Benchmark for heidornite (Na2Ca3B5O8(SO4)2(OH)2Cl)

Volume. Calculations give 11.17 Å³/atom with r²SCAN. Measurements give 11.37 Å³/atom (diffraction).

Density. Calculations give 2.75 g/cm³ with r²SCAN. In the lab it is 2.753 g/cm³ (heidornite, single crystal).